{"formula": "triclinic Zr₇S₁₂ (zirconium sulfide)", "sg": "P1̄, no. 2", "xc": "DFT (r2SCAN)", "atomic volume [Å³ per atom]": 22}
{"formula": "orthorhombic cobalt monophosphide", "experiment": "volume = 11.66 Å³/atom (diffraction)", "xc": "DFT (r2SCAN)", "atomic volume [Å³ per atom]": 11}
{"formula": "monoclinic Au₂(Se₂O₅)(SeO₃)₂", "sg": "C2/c, no. 15", "experiment": "volume = 14.73 Å³/atom (diffraction)", "xc": "DFT (r2SCAN)", "atomic volume [Å³ per atom]": 15}
{"formula": "quadruple perovskite calcium copper ruthenate", "experiment": "volume = 10.25 Å³/atom (diffraction)", "xc": "DFT (r2SCAN)", "atomic volume [Å³ per atom]": 10}
{"formula": "rock salt yttrium monotelluride", "experiment": "volume = 28.57 Å³/atom (diffraction)", "xc": "r2SCAN+rVV10", "atomic volume [Å³ per atom]": 29}
{"formula": "CdTeSe (Se fraction 0.886)", "sg": "F4̄3m, no. 216", "case": "substitutionally disordered alloy", "xc": "r2SCAN+rVV10", "atomic volume [Å³ per atom]": 29}
{"formula": "CaV4O10", "sg": "Aem2", "xc": "DFT (r2SCAN)", "atomic volume [Å³ per atom]": 13}
{"formula": "trigonal Ba₃Si₆O₉N₄", "sg": "P3, no. 143", "xc": "DFT (r2SCAN)", "atomic volume [Å³ per atom]": 14}
{"formula": "V₀.₇₅Mo₀.₂₅P₄", "sg": "C2/c, no. 15", "case": "substitutionally disordered alloy", "xc": "DFT (r2SCAN)", "atomic volume [Å³ per atom]": 16}
{"formula": "chalcopyrite MgSnAs₂", "sg": "I4̄2d, no. 122", "xc": "r2SCAN+rVV10", "atomic volume [Å³ per atom]": 27}
{"formula": "Zn0.125Mg0.875Al2O4", "sg": "Fd-3m", "case": "random alloy", "xc": "DFT (r2SCAN)", "atomic volume [Å³ per atom]": 9}
{"formula": "M-type yttrium orthotantalate", "experiment": "YTaO4 (P2/c): volume = 12.22 Å³/atom (diffraction)", "xc": "DFT (r2SCAN)", "atomic volume [Å³ per atom]": 12}
{"formula": "Hg₀.₇₃₃Ti₀.₂₆₇Se", "sg": "F4̄3m, no. 216", "case": "substitutionally disordered alloy", "xc": "r2SCAN+rVV10", "remark": "The cell didn't keep the structure that is given, since its atoms moved up to 1.5 Å from their sites, so its values are those of a distorted form", "atomic volume [Å³ per atom]": 28}
{"formula": "GaPAs (As fraction 0.375)", "sg": "P6₃mc, no. 186", "case": "substitutionally disordered alloy", "xc": "DFT (r2SCAN)", "atomic volume [Å³ per atom]": 21}
{"formula": "rhombohedral CeSnAsN", "sg": "R3̄m, no. 166", "xc": "r2SCAN+rVV10", "atomic volume [Å³ per atom]": 22}
{"formula": "Pb₀.₂₅Rh₀.₇₅O₂", "sg": "P4₂/mnm, no. 136", "case": "substitutionally disordered alloy", "xc": "DFT (r2SCAN)", "atomic volume [Å³ per atom]": 11}
{"formula": "rhombohedral Ti₂AlN (titanium aluminum nitride)", "sg": "R3̄m, no. 166", "xc": "DFT (r2SCAN)", "atomic volume [Å³ per atom]": 13}
{"formula": "TaFeB", "sg": "I4/mcm, no. 140", "case": "substitutionally disordered alloy", "xc": "DFT (r2SCAN)", "atomic volume [Å³ per atom]": 12}
{"formula": "orthorhombic BaS₆ (barium sulfide)", "sg": "Pbca, no. 61", "xc": "r2SCAN+rVV10", "atomic volume [Å³ per atom]": 25}
{"formula": "Gd₀.₂₅Sc₀.₇₅AlO₃", "sg": "Pnma, no. 62", "case": "substitutionally disordered alloy", "xc": "DFT (r2SCAN)", "atomic volume [Å³ per atom]": 10}
{"formula": "rhombohedral beryllium telluride", "sg": "R3̄m, no. 166", "xc": "r2SCAN+rVV10", "atomic volume [Å³ per atom]": 26}
{"formula": "Sr₃Si₀.₂₅Ge₀.₇₅O", "sg": "Pnma, no. 62", "case": "substitutionally disordered alloy", "xc": "r2SCAN+rVV10", "atomic volume [Å³ per atom]": 25}
{"formula": "Bi₂Fe₃.₅Al₀.₅O₉", "sg": "Pbam, no. 55", "case": "substitutionally disordered alloy", "xc": "r2SCAN+U", "atomic volume [Å³ per atom]": 13}
{"formula": "cubic In₃(PO₄)₂", "sg": "I4̄3d, no. 220", "experiment": "volume = 13.34 Å³/atom (293 K, diffraction)", "xc": "DFT (r2SCAN)", "atomic volume [Å³ per atom]": 13}
{"formula": "Ga₀.₇₃₃Mn₀.₂₆₇Sb", "sg": "F4̄3m, no. 216", "case": "substitutionally disordered alloy", "xc": "r2SCAN+rVV10", "atomic volume [Å³ per atom]": 29}
{"formula": "tetragonal intermetallic Ti₂Ni₉Rh", "sg": "P4/mmm, no. 123", "xc": "DFT (r2SCAN)", "atomic volume [Å³ per atom]": 11}
{"formula": "In2V0.625Ti0.375O5", "sg": "Pna21", "case": "random alloy", "xc": "r2SCAN+U", "atomic volume [Å³ per atom]": 12}
{"formula": "(In₀.₇₅Sc₀.₂₅)₂O₃", "sg": "Ia3̄, no. 206", "case": "substitutionally disordered alloy", "xc": "DFT (r2SCAN)", "atomic volume [Å³ per atom]": 13}
{"formula": "orthorhombic nickel(II) aluminate", "sg": "Imma, no. 74", "xc": "r2SCAN+U", "atomic volume [Å³ per atom]": 9}
{"formula": "Zn₀.₇₄₃Sn₀.₂₅₇Se", "sg": "F4̄3m, no. 216", "case": "substitutionally disordered alloy", "xc": "DFT (r2SCAN)", "remark": "The cell didn't keep the structure that is given, since its atoms moved up to 1.4 Å from their sites and it was strained by 7%, so its values are those of a distorted form", "atomic volume [Å³ per atom]": 25}
{"formula": "tetragonal MnGaGe (manganese gallium germanide)", "sg": "P4/nmm, no. 129", "xc": "DFT (r2SCAN)", "atomic volume [Å³ per atom]": 16}
{"formula": "CaV₀.₇₅Mo₀.₂₅O₃", "sg": "Pnma, no. 62", "case": "substitutionally disordered alloy", "xc": "r2SCAN+U", "atomic volume [Å³ per atom]": 11}